We ran SevenNet-0 (machine-learned potential) on orthorhombic ordered In$_{0.75}$Al$_{0.25}$Sb (Pmm2) (under biaxial strain of -1.5% in the (100) plane) and found that its average volume per atom is 34.4 A^3/atom.

When hexagonal Pd-Cd compound PdCd (P$\bar{6}$m2) is calculated with GGA-PBEsol, the average volume per atom is 16.6 A^3/atom. When PdCd (P4/mmm) is measured, the volume is 16.64 Å³/atom (diffraction).

When tetragonal lead copper tungsten oxide (Pb$_2$CuWO$_6$) (I4/m) is calculated with GGA-PBEsol, the formation enthalpy is -1.45 eV/atom.

When cubic Mn-Co compound MnCo$_2$ (Fd$\bar{3}$m) is calculated with GGA-PBEsol, the net magnetization is 2.22 μB/atom.

When TiSiO4 (Cmmm) (on the lattice of GeSiO4) is calculated with GW (G0W0@PBE), the calculated min. direct gap is 2.892 eV.

When orthorhombic ordered SrHf$_{0.5}$Ti$_{0.5}$O$_3$ (Amm2) is calculated with GGA-PBEsol, the electron effective mass is 2.25 m_e.

We ran GGA-PBE on NbN (Fm-3m) and found that its formation enthalpy is -0.99 eV/atom. Measurements on NbN (phase not stated) find a formation enthalpy of -236.4 kJ/mol, or -1.225 eV/atom (298.15 K).

When orthorhombic PbSnSSe (Pmm2) is calculated with r²SCAN (remark: doubtful: it includes the strain energy of another functional's geometry), the formation enthalpy is -0.54 eV/atom.

When monoclinic tantalum tungsten molybdenum selenide (TaWMo$_2$Se$_8$) (Cm) (uniaxial strain ∥ [010]: +2.25%, transverse dimensions constant) is calculated with GFN1-xTB (tight binding), the calculated energy gap is 0.00 eV.

We ran r²SCAN on zinc-blende tantalum(IV) carbide (applied [001]–[110] shear of +6.75%) and found that its lowest ω$_{opt}$(Γ) (< 0 if imaginary) is 617.6 cm^-1.

We ran r²SCAN on half-Heusler MgCuSb (under biaxial strain of -1.5% in the (001) plane) and found that its D(E) averaged from about 0.2 eV below to about 0.2 eV above E$_F$ is 0.093 states/eV per atom.

We ran GGA-PBEsol on trigonal indium yttrium aluminum nitride (InYAl$_4$N$_6$) (P3m1) and found that its formation enthalpy is -1.13 eV/atom.

When fluorite-type Al$_2$Cu (under biaxial strain of -0.5% in the (111) plane) is calculated with LDA, the D(E) averaged from about 0.2 eV below to about 0.2 eV above E$_F$ is 0.270 states/eV per atom, the average Fermi velocity is 11.52 10⁵ m/s, the elastic strain energy is 0.465 meV per atom and the average in-plane stress (tensile positive) is -1.105 GPa.

We ran PBE+D3(BJ) on wurtzite indium mononitride (P6$_3$mc) (at 1.5 GPa) and found that its lowest ω$_{opt}$(Γ) (< 0 if imaginary) is 81.36 cm^-1.

When tetragonal K$_4$SrSe$_2$F$_2$ (P4/mmm) (uniaxial [001] strain of +2.4%) is calculated with PBE+D3(BJ), the average volume per atom is 36.8 A^3/atom.

When orthorhombic manganese aluminum oxide (Mn$_2$Al$_4$O$_9$) (Pbam) is calculated with PBE+U, the formation enthalpy is -2.80 eV/atom.

We ran PET-MAD-S 1.6 (machine-learned potential) on hexagonal tantalum niobium nitride (Ta$_2$NbN$_3$) (P$\bar{6}$) (under biaxial strain of -2% in the (10$\bar{1}$0) plane) and found that its elastic strain energy is 17.02 meV per atom and its average in-plane stress (tensile positive) is -11.89 GPa.

When monoclinic sodium metathioborate (NaBS$_2$) (P2$_1$/c) (under biaxial strain of +0.75% in the (001) plane) is calculated with GGA-PBEsol, the average volume per atom is 25.1 A^3/atom. In experiments on unstrained NaBS2 (R-3c), the volume is 20.65 Å³/atom (diffraction).

We ran r2SCAN+SOC on orthorhombic Th-Co-Ga compound ThCoGa$_4$ (Cmcm) (uniaxial [001] strain of -4.5%) (remark: doubtful: the k-mesh, or the interpolation on it, may be too coarse) and found that its D(E) averaged from about 0.4 eV below to about 0.4 eV above E$_F$ is 0.384 states/eV per atom.

We ran LDA on L12 Cu3Ag (Pm-3m) (+1% biaxial strain in the (001) plane) and found that its D(E) averaged from about 0.2 eV below to about 0.2 eV above E$_F$ is 0.279 states/eV per atom.

We ran HSE06 on monoclinic ordered Hf$_{0.5}$Ti$_{0.5}$I$_4$ (P2) (uniaxial [100] strain of +1%) and found that its calculated energy gap is 1.86 eV.

When trigonal tin silicide (Sn$_7$Si$_5$) (P3m1) (uniaxial [11$\bar{2}$0] strain of +1.2%) is calculated with GFN1-xTB (tight binding), the average volume per atom is 28.4 A^3/atom.

When monoclinic tin lead silicide (Sn$_6$PbSi$_3$) (Cm) (uniaxial [100] strain of -1.5%) is calculated with r²SCAN, the calculated energy gap is 0.00 eV.

We ran GGA-PBEsol on rhombohedral gallium monophosphide (GaP) (R$\bar{3}$m) (remark: doubtful) and found that its ε(0) is 13.8. In experiments on GaP (zincblende, F-43m), the static permittivity is 11.1 (300 K).